Simulation summary

PBEsol+U predicts that NiK2Sr2O2Te2 [#139] (remark: not the ground state) has a magnetic moment per atom of 0.2 μ_B/atom.
PET-OMat-S (machine-learned potential) gives B4P3Sb [#156] ([1-100] axis strained by +1%, remaining dimensions unchanged) (remark: without LO-TO splitting) an ω_max(Γ) of 757 1/cm.
DFT (LDA) predicts that Sr2BaCaMg2P2As2 [Cm] has an average volume per atom of 27 Å^3/atom.
DFT-HSE06 gives SrCu2SiS3Se [P1] (+0.8% biaxial strain in the (001) plane) a theoretical bandgap energy of 2.6 eV.
DFT-r2SCAN gives SrCsCl3 [#127] (remark: without LO-TO splitting) an ω_max(Γ) of 240 1/cm.
DFT-r2SCAN predicts that Al5InAsSb5 [#156] (under 6 GPa pressure) has an average volume per atom of 27 Å^3/atom.
PET-OMat-S (machine-learned potential) predicts that B19 TiAu [Pmma] (+1.5% biaxial strain in the (001) plane) has a lowest q = 0 optical phonon frequency ν_opt (minus sign if imaginary) of 64.36 1/cm.
DFT-HSE06 predicts that IrPS [Pmn21] has a theoretical bandgap energy of 2.0 eV.
DFT-PBEsol predicts that Ag2ZrLaSb2 [#164] has a ρλ figure of merit for basal-plane transport of 31.48 10⁻¹⁶ Ω m², a c-axis resistivity–mean free path product of 14.69 10⁻¹⁶ Ω m², a Poisson's ratio (Voigt–Reuss–Hill average) of 0.333, a polycrystalline longitudinal sound velocity of 3.938 km s⁻¹, a transverse elastic wave velocity in the polycrystal of 1.972 km s⁻¹ and a Debye characteristic temperature from elastic data of 231.9 K.
DFT-PBEsol gives BiBaS3 [#74] a lowest q = 0 optical phonon frequency ν_opt (minus sign if imaginary) of -60.99 1/cm.
DFT-r2SCAN predicts that MgCsAs [#12] has a heat of formation of -0.8 eV/atom.
rVV10 gives YZnAsS [R-3m] (on the lattice of YZnPS) (remark: without LO-TO splitting) an ω_max(Γ) of 286 1/cm.
PET-OMAD-S (machine-learned potential) gives SrCuO2 [Cmcm] (remark: without LO-TO splitting) an ω_max(Γ) of 570 1/cm. Experimentally, SrCuO2 (Cmcm) has a highest zone-centre phonon of 580 cm⁻¹ (single crystal, polarized far-infrared reflectivity fit).
DFT-r2SCAN gives AlInMgSe2S2 [#5] a harmonic mean of the directional hole effective masses of 1.134 m0, a Γ-point frequency of the computational cell's topmost phonon branch of 441.8 1/cm and an alloy formation enthalpy from the I-4 parent compounds MgInAlSe4 and MgInAlS4 of 2.599 meV per atom.
DFT-r2SCAN predicts that CaGeP2 [#122] has a mass density of 3.145 g/cm3, an avg. NN distance r_NN of 2.455 Å, a unit cell dimension a of 6.674 Å, a c-axis length of 8.280 Å and an average Ca-site bond length (4 nearest neighbors) of 2.891 Å.
DFT-r2SCAN gives CuPdBaSi [#160] a unit cell dimension a of 4.258 Å, a c-axis length of 16.93 Å, a mass density of 6.286 g/cm3 and an avg. NN distance r_NN of 2.663 Å.